DFT results

We ran PET-OMat-S (machine-learned potential) on monoclinic ordered Cs₂Sb₁.₅As₁.₅ (Cm, #8) and found that its average volume per atom is 47 Å^3/atom.
When monoclinic ZnHg₃SeSTe₂ (Cm, #8) is calculated with LDA, the average volume per atom is 28 Å^3/atom.
When tetragonal NiVHfSi₂ (I4̄m2, #119) is calculated with MACE-MPA-0 (machine-learned potential), the average volume per atom is 15 Å^3/atom.
Measurements on TaLiO3 (R3c) find a volume of 10.56 Å³/atom (diffraction). We ran r²SCAN on ferroelectric TaLiO₃ and found that its average volume per atom is 11 Å^3/atom.
In the lab, GeTe (Fm-3m) shows a volume of 26.81 Å³/atom (diffraction). We ran GGA-PBE on cubic GeTe (Fm-3m) and found that its average volume per atom is 27 Å^3/atom.
When monoclinic Ni₄Pt (C2/m, #12) is calculated with GGA-PBEsol, the average volume per atom is 11 Å^3/atom.
When orthorhombic Sn₃MgO₄ (Amm2, #38) is calculated with LDA, the average volume per atom is 17 Å^3/atom.
When W (Im-3m) is measured, the volume is 15.85 Å³/atom (diffraction). We ran GGA-PBE on W (Im-3m) and found that its average volume per atom is 16 Å^3/atom.
We ran GGA-PBEsol on L10 PtNi (P4/mmm, #123) and found that its average volume per atom is 13 Å^3/atom.
We ran MACE-MPA-0 (machine-learned potential) on tetragonal Ga₃CaSi (I4mm, #107) and found that its average volume per atom is 21 Å^3/atom.
We ran GGA-PBE on rhombohedral AlMg (R3̄m, #166) and found that its average volume per atom is 20 Å^3/atom.
When rhombohedral ordered Sn₀.₃₇₅Ge₀.₆₂₅ (R3, #146) is calculated with GFN1-xTB (tight binding), the average volume per atom is 24 Å^3/atom.
We ran GGA-PBEsol on orthorhombic AlGaIn₃Y₃N₈ (C222, #21) and found that its average volume per atom is 12 Å^3/atom.
When rhombohedral GeBiSbSe₄ (R3m, #160) is calculated with rev-vdW-DF2, the average volume per atom is 27 Å^3/atom.
When monoclinic Hf₃S₄Se₂ (C2/m, #12) is calculated with r2SCAN+D3(BJ), the average volume per atom is 23 Å^3/atom.
We ran PBE+D3(BJ) on monoclinic ordered In₀.₇₅Ga₀.₂₅Se (Cm, #8) and found that its average volume per atom is 28 Å^3/atom.
In experiments on SnCs2I6 (Fm-3m), the volume is 43.67 Å³/atom (293 K, diffraction). We ran GGA-PBE on vacancy-ordered double perovskite SnCs₂I₆ and found that its average volume per atom is 49 Å^3/atom.
We ran SevenNet-0 (machine-learned potential) on rhombohedral MgGeTi₂O₆ (R3, #146) and found that its average volume per atom is 11 Å^3/atom.
We ran GGA-PBEsol on GaSb and found that its average volume per atom is 29 Å^3/atom.
We ran rVV10 on monoclinic Mo₃VTe₄S₄ (Pm, #6) and found that its average volume per atom is 22 Å^3/atom.
In experiments on Te (P3121), the volume is 33.77 Å³/atom (diffraction). When Te-I is calculated with MACE-MPA-0+D3(BJ) (machine-learned potential) (remark: doubtful: it relaxed to a cell whose proportions differ from the given one's by over 8%), the average volume per atom is 31 Å^3/atom.
When trigonal InSc₂N₃ (P3̄m1, #164) is calculated with MACE-MPA-0 (machine-learned potential), the average volume per atom is 12 Å^3/atom.
When monoclinic SnHfS₄ (P2/m, #10) is calculated with LDA, the average volume per atom is 21 Å^3/atom.
When monoclinic GaIn₄Sb₃As₂ (Cm, #8) is calculated with GGA-PBEsol, the average volume per atom is 31 Å^3/atom.
When YBr (P-3m1) is calculated with rVV10, the average volume per atom is 31 Å^3/atom.
When InGaPAs (R3m) is calculated with MACE-MPA-0 (machine-learned potential), the average volume per atom is 25 Å^3/atom.
When orthorhombic Pt₄Ni₂Si₃ (Amm2, #38) is calculated with GGA-PBEsol, the average volume per atom is 13 Å^3/atom.
We ran PBE+D3(BJ) on monoclinic Bi₄AsSe₄Br (C2/m, #12) and found that its average volume per atom is 28 Å^3/atom.
We ran EAM (force field) on monoclinic Ni₂Fe (P2/m, #10) and found that its average volume per atom is 10 Å^3/atom.
We ran PBE+D3(BJ) on GeSSe (P3m1) and found that its average volume per atom is 21 Å^3/atom.
We ran r²SCAN on monoclinic ZnCdMg₂S₂O₂ (Pm, #6) and found that its average volume per atom is 17 Å^3/atom.
We ran SevenNet-l3i5 (machine-learned potential) on tetragonal In₂Ni₄ReMn (P4/mmm, #123) and found that its average volume per atom is 14 Å^3/atom.